Calculated properties

When Mo3Ga (Pm-3n) is measured, the volume is 15.05 Å³/atom (45 K, diffraction). With PBE, we obtain for A15 Mo3Ga [Pm-3n] a cell volume per atom of 15 Å³ per atom.
Calculations on Si3GeSn2 [Imm2] with GFN1-xTB (tight binding) yield a cell volume per atom of 26 Å³ per atom.
Calculations on W4S3Se4Te [P3m1] (at 1 GPa) with r2SCAN+D3(BJ) yield a cell volume per atom of 20 Å³ per atom.
Calculations on PtCo7Ge7Si [Cm] ((010) biaxial strain, ε = -3%) with PBEsol yield a cell volume per atom of 13 Å³ per atom.
Calculations on InLiO [C2/m] (P = 4 GPa) with r²SCAN yield a cell volume per atom of 15 Å³ per atom.
With PBEsol, we obtain for Sc2GaN3 [P-3m1] a cell volume per atom of 11 Å³ per atom.
Calculations on GeSb2Se4 [R3m] with rVV10 yield a cell volume per atom of 27 Å³ per atom.
Calculations on Cd2Zn3S4Se [R3m] with rev-vdW-DF2 yield a cell volume per atom of 23 Å³ per atom.
Calculations on Ta2W2Mo3 [C2/m] ((001) biaxial strain, ε = -2.4%) with EAM (force field) yield a cell volume per atom of 16 Å³ per atom.
Calculations on RuVO4 [Cmmm] with PBE yield a cell volume per atom of 10 Å³ per atom.
Calculations on Fe3Pd2 [I4/mmm] with PET-OMat-S (machine-learned potential) yield a cell volume per atom of 13 Å³ per atom.
Calculations on Ga2Al2As3Bi [Pm] with PBE yield a cell volume per atom of 26 Å³ per atom.